Calculated properties

YMoO3 in Pnma / HSE / calculated electronic band gap: 2.67 eV
Y4Sc6Zr4Rh9B22 in P6/mmm / r²SCAN / calculated electronic band gap: 0.00 eV
Sc2Se3 in Fddd / r²SCAN / calculated electronic band gap: 0.99 eV [lab value: band gap = 2.13 eV]
LaCr2Fe2Al8 in Fmmm / r²SCAN / calculated electronic band gap: 0.00 eV
SbO2 in C2 / G0W0 with spin-orbit coupling / calculated electronic band gap: 1.76 eV [lab value: SbO2 (phase not stated): optical gap = 2.95 eV (UV spectroscopy)]
Nb3N2 in Immm / r²SCAN / calculated electronic band gap: 0.00 eV
Cd6BeCoCr16S32 in Pmm2 / r²SCAN / calculated electronic band gap: 0.94 eV
YMnGeO5 in C2/c / HSE / calculated electronic band gap: 3.38 eV
ZnCo4Fe6GeO16 in Cm / r²SCAN / calculated electronic band gap: 0.00 eV
YNiZn4 in P-6m2 / r²SCAN / calculated electronic band gap: 0.00 eV
RhTaO4 in I41md / DD-r2SCANH with spin-orbit coupling / calculated electronic band gap: 2.60 eV
Li4CaSeI4 in P3m1 / HSE / calculated electronic band gap: 4.56 eV
ferroelectric LiTaO3 in R3c / HSE / calculated electronic band gap: 5.43 eV [lab value: band gap = 4.53 eV (powder, diffuse reflectance)]
CuSn(OH)6 in P-1 / HSE / calculated electronic band gap: 3.86 eV
MoB2O6 in C2 / HSE / calculated electronic band gap: 5.47 eV
InGeTe3 in P-31m / HSE / calculated electronic band gap: 1.05 eV
Cu3NbO4 in I-42m / HSE06 with spin-orbit coupling / calculated electronic band gap: 1.34 eV
MgZnScAlS5 in P21/m / HSE / calculated electronic band gap: 2.56 eV
AgAuCF6 in P-1 / r2SCAN+rVV10 / calculated electronic band gap: 0.00 eV
ZnSnSb2 in R3m / r2SCAN+rVV10 / calculated electronic band gap: 0.00 eV [lab value: ZnSnSb2 (chalcopyrite, I-42d): band gap = 0.4 eV]
Au2SnO4 in I-4m2 / r2SCAN+rVV10 / calculated electronic band gap: 0.19 eV
KAg3Te2 in C2/m / HSE / calculated electronic band gap: 0.89 eV
V3SiO6 in I41/amd / r2SCAN+U / calculated electronic band gap: 0.94 eV
BaAg2SiS4 in I-42m / G0W0 with spin-orbit coupling / calculated electronic band gap: 2.17 eV [lab value: band gap = 2.2 eV (powder, diffuse reflectance)]
MnZrSe3 in P21/m / r2SCAN+rVV10 / calculated electronic band gap: 0.14 eV
La2Ge2AsN5 in P212121, no spin / r²SCAN / calculated electronic band gap: 1.80 eV
Cu4VO4 in C2/c / r2SCAN+U / calculated electronic band gap: 0.53 eV
NbOF in P2/m / HSE / calculated electronic band gap: 0.00 eV
Sr2CoSe4 in Pbcm / r²SCAN / calculated electronic band gap: 0.26 eV
ZnAl2SiN4 in P21 / r²SCAN / calculated electronic band gap: 4.06 eV
CaCO3 in P-1 / r²SCAN / calculated electronic band gap: 5.49 eV
CrO in P42/mmc / r2SCAN+U / calculated electronic band gap: 1.74 eV